At the r2SCAN+D3(BJ)-ATM+SOC level, V_Ta× (6-fold site) in Ta₂WCN₂ (P1, triclinic) (36-atom supercell) shows a density of states within about 0.4 eV of the Fermi energy of 0.195 states/eV per atom.
According to r2SCAN meta-GGA, La_Sc in K₂ScRuO₆ (Fm3̄m, cubic) (substitution level 1/4) has an a-axis lattice constant of 8.106 angstrom, an average distance from the dopant site to its 6 nearest neighbors of 2.250 angstrom and a relative variation of the volume per atom of 5.907 %.
According to HISS, the (100) surface of Cd2Zn3S2Se3 (Imm2) (4.0 Å film) has an IP of 6.54 eV.
At the optB88-vdW level, Cd substituting for Mo in Mo3Te4 (R-3) (1 in 12) (remark: doubtful: it includes the strain energy of another functional's geometry) shows an energy of substitution of 1.22 eV.
At the DFT-LDA level, RuCoCu2Al6 (P3m1) shows a density of states within about 0.4 eV of the Fermi energy of 0.389 states/eV per atom.
According to PET-MAD-S 1.6 (machine-learned potential), HfPtZn (Cmcm, orthorhombic) has a formation energy of -0.92 eV per atom.
At the DFT (PBEsol) level, V_Ta× in SrTaIr (P4/nmm, tetragonal) (24-atom supercell) shows a density of states within about 0.4 eV of the Fermi energy of 0.804 states/eV per atom.
According to HSE06 hybrid DFT, Fe₄Pd₂Pt₃ (Fmm2, orthorhombic) has a theoretical E_gap of 0.00 eV.
According to r2SCAN meta-GGA, the (110) surface plane of NbAu (P4/mmm, tetragonal) (d_slab = 8.0 Å) has an electron work function of 4.33 eV.
Experimentally, Ba2BiNbO6 (double perovskite, R-3) has a band gap of 2.8 eV (film, 300 K, UV-vis-NIR absorption). According to DFT (PBEsol), Ti_Nb in Ba₂BiNbO₆ (I4/m, tetragonal) (substitution level 1/4) has a theoretical largest gap near EF of 1.973 eV and a theoretical highest occupied to lowest unoccupied eigenvalue gap of 0.000 eV.
At the DFT (PBEsol) level, a neutral Ge interstitial in Co7Ge2Si2 (P-6m2) (33-atom cell) shows a density of states within about 0.4 eV of the Fermi energy of 0.992 states/eV per atom and a largest on-site spin moment of 0.000 Bohr magnetons.
According to SG4, the (010) surface plane of Sc₆PAs₅ (C2/m, monoclinic) (d_slab = 5.7 Å) has a density of states within about 0.2 eV of the Fermi energy of 0.514 states/eV per atom.
According to r2SCAN meta-GGA, the (110) surface plane of RhAg₃Zn₄ (P4/mmm, tetragonal) (d_slab = 8.6 Å) (remark: doubtful) has a density of states within about 0.2 eV of the Fermi energy of 0.409 states/eV per atom.
At the r2SCAN meta-GGA level, the (110) surface of GdCu2In (Fm-3m) (7.0 Å film) shows an electron work function of 3.58 eV.
According to DFT-LDA, the (110) surface plane of Ca₂PtAu (P4/mmm, tetragonal) (d_slab = 12.4 Å) (remark: doubtful: it includes the strain energy of another functional's geometry) has a surface energy of 0.88 J/m^2.
According to DFT-LDA, Y₂ZnAl (Amm2, orthorhombic) has a density of states within about 0.4 eV of the Fermi energy of 1.046 states/eV per atom.
According to r2SCAN+rVV10, La₃CrAlS₇ (P6₃, hexagonal) (remark: doubtful: the k-points may have missed a band edge, or a crossing of bands) has a theoretical highest occupied to lowest unoccupied eigenvalue gap of 0.055 eV.
At the r2SCAN meta-GGA level, a neutral N vacancy (next to 4 In and 2 Sc) in Sc2InN3 (P4/mmm) (48-atom cell) shows an average outward relaxation of the first-neighbor shell around the defect of 0.029 angstrom and a maximum atomic displacement in the host lattice of 0.148 angstrom.
According to DD-PBE0, Co_Cu in Cu₃NbS₃Se (R3m, rhombohedral) (substitution level 1/12) has a theoretical largest gap near EF of 2.407 eV, a theoretical highest occupied to lowest unoccupied eigenvalue gap of 2.407 eV, a total magnetic moment per cell of 2 Bohr magnetons and a largest on-site spin moment of 1.897 Bohr magnetons.
According to r2SCAN+rVV10, RhMnNi₂Se₈ (C2/m, monoclinic) (remark: not the ground state) has an atomic volume of 19.1 Å3/atom.
According to r2SCAN+D3(BJ)-ATM, YIr₂P₂ (P4/nmm, tetragonal) has a density of states within about 0.2 eV of the Fermi energy of 0.340 states/eV per atom.
According to r2SCAN+SOC, the (110) surface plane of Pd₅Zn₄Al (P4/mmm, tetragonal) (d_slab = 6.6 Å) has a density of states within about 0.2 eV of the Fermi energy of 0.374 states/eV per atom.
At the SCAN+rVV10 level, Rb3TaSe2Po2 (Fmm2) (remark: doubtful: it includes the strain energy of another functional's geometry) shows a formation energy of -0.90 eV per atom.
According to HSE06 hybrid DFT, the (100) surface plane of Y₃Ge₂ (P4/mbm, tetragonal) (d_slab = 7.5 Å) (remark: doubtful: it includes the strain energy of another functional's geometry) has a surface energy of 1.31 J/m^2.
According to PET-OMAD-S (machine-learned potential), V_Au× in PtAuBi₆ (C2/m, monoclinic) (pure-element reservoirs, 32-atom supercell) has an energy of formation of 0.38 eV.
At the DFT (PBEsol) level, the (001) surface plane of CoPtSi₂ (P2₁, monoclinic) (d_slab = 9.4 Å) shows a theoretical E_gap of 0.00 eV.
According to HISS, the (11-20) surface of SrNiF6 (R-3m) (3.6 Å film) has an IP of 11.65 eV.
At the r2SCAN meta-GGA level, PtAu₃In₂ (C2/m, monoclinic) shows a density of states within about 0.4 eV of the Fermi energy of 0.304 states/eV per atom.
At the r2SCAN meta-GGA level, a neutral Cs vacancy in CsGaSe2 (C2/c) (32-atom cell, from the pure elements) shows an energy of formation of 4.00 eV.
According to r2SCAN+SOC, ScAgZn₂ (F4̄3m, cubic) has a density of states within about 0.4 eV of the Fermi energy of 0.391 states/eV per atom.
According to r2SCAN+SOC, Zr₁₀Ti₂PdIn₃ (Pmm2, orthorhombic) (far configuration) (remark: doubtful: it includes the strain energy of another functional's geometry) has a pair association energy (negative favors association) of -0.085 eV.
At the DFT (PBEsol) level, MnFe2Al3 (P2/m) shows a theoretical E_gap of 0.00 eV.